- rhombohedral Al$_4$C$_3$: GGA-PBE effective mass of electrons 0.35 m0
- Ag$_2$InAu (space group P4/mmm): r2SCAN+rVV10+SOC formation enthalpy -0.1 eV per atom
- InGaAl₂P₄ (space group I4̄2m, no. 121): GGA-PBEsol softest optical mode frequency at q = 0 (negative if unstable) 95.22 cm^-1, mean phonon thermal conductivity κ$_{ph}$ at a temperature of 300 K 27.23 W/(m K), κ$_L$ (⊥ c, 300 K) 29.58 W/(m K), lattice thermal conductivity in the c direction at 300 K 22.52 W/(m K), average lattice thermal conductivity of the isotopically pure crystal at 300 K 27.43 W/(m K)
- InBN$_2$ (space group P$\bar{4}$m2), biaxially strained by +1% in the (110) plane, cell otherwise fixed: GGA-PBEsol calculated direct band gap 0.661 eV
- wurtzite AlN (space group P63mc), +2% biaxial strain in the (0001) plane, other dimensions held: WC calculated E$_g$ 3.7 eV; vs observed: unstrained AlN (adamantine, P63mc): band gap = 6.2 eV (300 K)
- ZnO: GGA-PBEsol calculated direct band gap 0.681 eV; vs observed: band gap = 3.44 eV
- β-Sn (space group I41/amd), at 3 GPa: PBE+D3(BJ) average volume per atom 26 Å3/atom; vs observed: Sn (I41/amd) at ambient pressure: volume = 27.05 Å³/atom (diffraction)
- Cu$_2$MoRu (space group P4/mmm), lattice fixed to that of Ti$_2$MoRu: GGA-PBEsol mean distance to the closest neighbouring atom 2.650 Å, average of the 14 shortest interatomic distances from the Cu site 2.851 Å
- GaIn$_2$P$_3$ (space group P3m1): LDA calculated E$_g$ 0.5 eV
- Nb$_3$TaN$_4$ (space group P$\bar{6}$m2): PET-OMat-S (machine-learned potential) (remark: without LO-TO splitting) maximum zone-center phonon frequency (no LO-TO splitting) 639 cm^-1
- zinc-blende BAs: GGA-PBEsol directionally averaged hole effective mass (harmonic mean) 0.231 m0, Hill shear modulus 128.0 GPa, Young's modulus (Voigt–Reuss–Hill average) 294.7 GPa, stiffness matrix element C11 277.0 GPa, stiffness matrix element C12 72.88 GPa; vs observed: shear modulus = 128 GPa (zinc blende, single crystal, from measured elastic constants), Young's modulus = 388 GPa (cubic, single crystal), C11 = 285 GPa (cubic, single crystal, 298 K), C12 = 79.5 GPa (cubic, single crystal, 298 K)
- CaF$_2$ (space group Fm$\bar{3}$m), P = 10 GPa: GLLB-SC effective mass of electrons 0.63 m0